Compound & Symmetry & Case & Functional & Remark & Result & experiment \\
\hline
zinc blende manganese mononitride & No. 216 & ε$_{biax}$ = -2% in the (110) plane & PBEsol & - & density 6.223 g/cm³; mean distance to the nearest neighbour 1.813 Å; shortest distance from N to its first shell of neighbours 1.813 Å; longest distance from N to its first shell of neighbours 1.820 Å; strain normal to the (110) plane 2.964 % & - \\
zinc telluride & - & - & revPBE+D3(BJ) & - & volume 27.7 Å³/atom & volume 28.22 Å³/atom (diffraction) \\
TiRuIrAl & No. 99 & ε$_{biax}$ = +3.6% in the (110) plane & r2SCAN & without LO-TO splitting & highest zone-center phonon 376 cm-1 & - \\
Pb$_{3}$HfTi$_{2}$O$_{9}$ & No. 65 & external pressure of 2 GPa & r2SCAN & - & volume 12.7 Å³/atom & - \\
cubic SrHfO3 & Pm-3m & at 3 GPa & rSCAN & - & volume 13.6 Å³/atom & - \\
Ti$_{2}$Co$_{3}$Al$_{3}$ & No. 115 & ε$_{biax}$ = +0.75% in the (001) plane & PET-OMat-S (machine-learned potential) & - & energy relative to the unstrained cell 0.827 meV/atom; mean in-plane stress, positive in tension 1.298 GPa & - \\
fluorite-type tin(IV) oxide & No. 225 & same cell size and shape as ZrO$_{2}$ & rigid-ion Morse (force field) & without LO-TO splitting & highest zone-center phonon 649 cm-1 & unstrained SnO2 (rutile, P42/mnm): highest zone-centre phonon 782 cm⁻¹ (single crystal, B2g) \\
YInAlN$_{3}$ & No. 156 & ε$_{biax}$ = -2% in the (0001) plane & r2SCAN & - & electron effective mass 0.46 m_e & - \\